{"compound": "Ta₂AlLuN₄O₂", "space_group": "#42", "method": "r2SCAN+rVV10", "remark": "doubtful: it includes the strain energy of another functional's geometry", "formation energy from the elements [eV/atom]": -1.70}
{"compound": "CrAgP₂S₆", "space_group": "#13", "system": "uniaxially strained by +2.4% along [001]", "method": "HSE12s", "remark": "not the ground state", "calculated E_g [eV]": 2.22, "experiment": "unstrained CrAgP2S6 (P2/c): optical gap = 1.32 eV (300 K, absorption onset from transmission and reflection)"}
{"compound": "W2Ta3Ni", "space_group": "Cm", "method": "GGA-PBEsol", "atomic volume [Å³/atom]": 16.0}
{"compound": "Sc₂CdO₄", "space_group": "#227", "system": "at 4 gigapascals", "method": "r²SCAN", "electron effective mass m* [m0]": 0.39}
{"compound": "AlScGa₄Y₂N₈", "space_group": "#38", "system": "uniaxially strained by -3% along [001]", "method": "HSE", "calculated E_g [eV]": 2.63}
{"compound": "Zn₃IrTa₄", "space_group": "#47", "method": "r²SCAN", "atomic volume [Å³/atom]": 15.8}
{"compound": "PtPdB", "space_group": "#8", "method": "vdW-DF-cx", "DOS within ~0.4 eV of E_F [states/eV per atom]": 0.270}
{"compound": "Ca₄SbBr₅", "space_group": "#12", "system": "uniaxially strained by +1.5% along [010]", "method": "PET-OMat-S (machine-learned potential)", "atomic volume [Å³/atom]": 34.9}
{"compound": "InRbAsH", "space_group": "#186", "method": "HSE", "mass per unit volume [g/cm3]": 4.314, "average nearest-neighbor distance ⟨d_NN⟩ [Å]": 2.286, "lattice parameter along the a axis [Å]": 4.346, "c-axis lattice parameter [Å]": 13.00, "first-shell ⟨d⟩ at the In site [Å]": 1.828}
{"compound": "AlIn₃Sb₄", "space_group": "#8", "method": "r²SCAN", "calculated E_g (direct) [eV]": 0.456}
{"compound": "Al5SeS4", "space_group": "Immm", "method": "LDA", "remark": "doubtful: it includes the strain energy of another functional's geometry", "formation energy from the elements [eV/atom]": -0.65}
{"compound": "Al₆SbAs₅", "space_group": "#146", "method": "GFN1-xTB (tight binding)", "atomic volume [Å³/atom]": 22.2}
{"compound": "Mn3Fe2Co2", "space_group": "R3m", "method": "SevenNet-l3i5 (machine-learned potential)", "formation energy from the elements [eV/atom]": -0.02}
{"compound": "ScGeSbS₄", "space_group": "#160", "method": "r2SCAN+rVV10", "hole effective mass m_h* harmonically averaged over directions [m0]": 0.651}
{"compound": "Ti₂LaNaO₆", "space_group": "#123", "system": "(100) in-plane biaxial strain of +2%", "method": "rev-vdW-DF2", "calculated E_g [eV]": 1.83}
{"compound": "Bi₂SnHg", "space_group": "#59", "method": "HSE", "remark": "doubtful: it includes the strain energy of another functional's geometry", "formation energy from the elements [eV/atom]": 0.11}
{"compound": "In₃GaAs₃Bi", "space_group": "#8", "method": "PET-MAD-S 1.6+D3(BJ) (machine-learned potential)", "formation energy from the elements [eV/atom]": -0.24}
{"compound": "InGeTe₃", "space_group": "#148", "system": "(0001) in-plane biaxial strain of -1.5%", "method": "r2SCAN+D3(BJ)", "E_strain [meV/atom]": 4.576, "average in-plane stress (tensile positive) [GPa]": -1.528}
{"compound": "Al₅Co₆W", "space_group": "#65", "system": "ferromagnetic configuration", "method": "r²SCAN", "remark": "doubtful: it includes the strain energy of another functional's geometry", "formation energy from the elements [eV/atom]": -0.46}
{"compound": "SnZrSSe₃", "space_group": "#8", "method": "HISS", "remark": "doubtful", "calculated E_g [eV]": 0.66}
{"compound": "Ni₃Se₄", "space_group": "#166", "method": "vdW-DF-cx", "DOS within ~0.2 eV of E_F [states/eV per atom]": 0.436}
{"compound": "PtTiGe", "space_group": "#215", "method": "PET-OMat-S (machine-learned potential)", "shear sound speed (polycrystalline) [km/s]": 2.110, "Debye temperature Θ_D from the average sound velocity [K]": 265.8}
{"compound": "AgInSe2", "space_group": "P42/m", "system": "+1% uniaxial strain along [100]", "method": "HSE", "electron effective mass m* [m0]": 0.43}
{"compound": "Pb₃Mg₄S₆Se", "space_group": "#160", "method": "SevenNet-0 (machine-learned potential)", "remark": "without LO-TO splitting", "highest optical phonon frequency at Γ [cm-1]": 319}